HfScN2 (P4/mmm), 3 + 3 superlattice; PBE; atomic volume 12 Å3/atom
Co3SiGe (P-6m2, no. 187), periodic 1/1 multilayer; PBEsol; atomic volume 12 Å3/atom
Ag (C2/m, no. 12); PET-OMAD-S (machine-learned potential); atomic volume 17 Å3/atom; vs experiment: Ag (Fm-3m): volume 17.05 Å³/atom (293 K, diffraction)
Ta2W2CN (P2/m); r2SCAN; atomic volume 13 Å3/atom